## orthorhombic AsGa3P2 (Imm2, no. 44), ε = +2.4% along [001], all other strain components zero
DFT-PBE results
average nearest-neighbour interatomic distance: 2.418 Å
shortest P–X distance (X in the first shell): 2.405 Å
longest P–X distance (X = first-shell neighbor): 2.417 Å

## trigonal N6Nb3Ta2V (P3m1, no. 156), +2% uniaxial deformation along [1-100]
DFT-PBEsol results
E_strain: 6.412 meV per atom
σ (uniaxial, tension positive): 10.39 GPa

## orthorhombic BiO4P (Cmmm, no. 65)
DFT-PBEsol results
E_f: -1.4 eV per atom
experimental value: BiO4P (monoclinic, P21/c): formation enthalpy = -1173 kJ/mol

## tetragonal CK (I41/acd, no. 142)
MACE-MPA-0 (machine-learned potential) results
bulk modulus: 33 GPa

## orthorhombic ordered SrHf0.5Ti0.5O3 (Amm2, no. 38), biaxially strained by -2.4% in the (010) plane
DFT-PBEsol results
directional harmonic mean hole mass ⟨1/m_h*⟩⁻¹: 1.221 m0
average in-plane stress (σ_xx + σ_yy)/2 (tensile > 0): -8.450 GPa

## cubic Ag3CHf (Pm-3m, no. 221)
DFT-r2SCAN results
mean atomic volume: 16 Å^3/atom

## cubic CMg3Te (Pm-3m, no. 221), biaxially strained by +1.6% in the (001) plane
DFT-PBEsol results
remark: without LO-TO splitting
ω_max(Γ): 551 cm⁻¹

## NaCrO2 (C2/m)
DFT-r2SCAN results
calculated VBM–CBM gap: 2.6 eV

## tetragonal Cu2MgS4Sn (I-4, no. 82)
PBE+D3(BJ) results
directional harmonic mean hole mass ⟨1/m_h*⟩⁻¹: 0.353 m0

## orthorhombic Al6Co2RhRu3 (Cmmm, no. 65), biaxially strained by +1.6% in the (001) plane
DFT-r2SCAN results
calculated VBM–CBM gap: 0.0 eV

## tetragonal AlBa2NbO6 (P4/mmm, no. 123), in the Ba2FeNbO6 lattice
DFT-PBEsol results
average nearest-neighbour interatomic distance: 2.137 Å
Al-site bond length averaged over the 6 nearest neighbours: 2.032 Å

## monoclinic O5WZr (Pm, no. 6), biaxially strained by +2% in the (001) plane
rev-vdW-DF2 results
electron effective mass m*: 0.71 m0

## trigonal ordered MgS0.25Se0.75 (P3m1, no. 156)
DFT (LDA) results
remark: doubtful: it includes the strain energy of another functional's geometry
E_f: -1.3 eV per atom

## trigonal ordered MoS0.75Te1.25 (P3m1, no. 156)
DFT (LDA) results
E_f: -0.5 eV per atom

## tetragonal ordered Ba0.5Sr0.5Ti0.5Hf0.5O3 (I-4, no. 82), biaxially strained by -1% in the (110) plane
DFT-HSE06 results
calculated minimum vertical band gap: 4.145 eV

## B2NP (P-3m1)
DFT (LDA) results
mean density of states in a window of roughly ±0.2 eV centred on E_F: 0.094 states/eV per atom

## tetragonal ordered Ba0.5Sr0.5HfO3 (P4/mmm, no. 123), biaxially strained by +0.8% in the (001) plane
DFT-PBE results
a: 4.218 Å
cell parameter along the c axis: 8.339 Å
density ρ: 7.587 g cm⁻³
average nearest-neighbour interatomic distance: 2.264 Å
shortest O–X distance (X in the first shell): 2.059 Å
longest O–X distance (X = first-shell neighbor): 2.110 Å

## trigonal ordered W0.5Mo0.5SSe (P3m1, no. 156), +2% uniaxial deformation along [11-20]
PBE+D3(BJ) results
calculated VBM–CBM gap: 0.7 eV
experimental value: W0.5Mo0.5SSe (alloy, P63/mmc): optical gap = 1.74 eV (nanostructure, UV-Vis absorbance)

## monoclinic O5Ta2 (Cm, no. 8)
DFT-r2SCAN results
directional harmonic mean hole mass ⟨1/m_h*⟩⁻¹: 2.231 m0

## tetragonal NbP2 (I4/mmm, no. 139)
vdW-DF-cx results
mean density of states in a window of roughly ±0.2 eV centred on E_F: 0.395 states/eV per atom
mean magnitude of the group velocity on the Fermi surface: 8.343 10⁵ m/s

## tetragonal ordered Zr0.25Ti0.75O2 (P-4m2, no. 115), biaxially strained by -1.2% in the (110) plane
DFT-HSE06 results
calculated VBM–CBM gap: 3.5 eV

## orthorhombic ordered Sc0.75Al0.25N (Cmmm, no. 65)
PET-OMAD-S (machine-learned potential) results
remark: without LO-TO splitting
ω_max(Γ): 705 cm⁻¹

## monoclinic ordered LiTa0.5Nb0.5O3 (C2, no. 5)
DFT-PBEsol results
shortest Li–X distance (X in the first shell): 2.050 Å
longest Li–X distance (X = first-shell neighbor): 2.087 Å

## monoclinic GeO6Si2 (C2, no. 5), biaxially strained by -2% in the (001) plane
CHGNet 0.3.0 (machine-learned potential) results
E_strain: 2.201 meV per atom
average in-plane stress (σ_xx + σ_yy)/2 (tensile > 0): -1.298 GPa

## tetragonal HfSiTe (P4/nmm, no. 129), +3% uniaxial deformation along [110]
DFT (LDA) results
remark: doubtful
mean density of states in a window of roughly ±0.2 eV centred on E_F: 0.133 states/eV per atom

## monoclinic NiPdSi2 (P21/m, no. 11), +1.5% equibiaxial strain in (001), other strain components zero
PW91 results
mean density of states in a window of roughly ±0.2 eV centred on E_F: 0.331 states/eV per atom
E_strain: 6.432 meV per atom
average in-plane stress (σ_xx + σ_yy)/2 (tensile > 0): 4.910 GPa

## monoclinic ordered Cd0.25Hg0.25Zn0.5Te (Cm, no. 8), +1% uniaxial deformation along [010]
DFT-PBE results
electron effective mass m*: 0.03 m0

## TiC (Fm-3m), on the lattice of VC
DFT-PBE results
bulk modulus: 403 GPa
experimental value: unstrained TiC (Fm-3m): bulk modulus = 240 GPa

## trigonal Mn5PbSeTe5 (P3m1, no. 156)
DFT-PBE results
E_f: -0.1 eV per atom

## NbMoSe2Te2 (Pm)
DFT (LDA) results
mean density of states in a window of roughly ±0.4 eV centred on E_F: 0.430 states/eV per atom

## tetragonal GeSc2Se2Te2 (I-4m2, no. 119), biaxially strained by -3.6% in the (001) plane
DFT-r2SCAN results
electron effective mass m*: 0.42 m0

## orthorhombic AlCuTa (Amm2, no. 38), under 6 GPa
r2SCAN+SOC results
mean density of states in a window of roughly ±0.4 eV centred on E_F: 0.512 states/eV per atom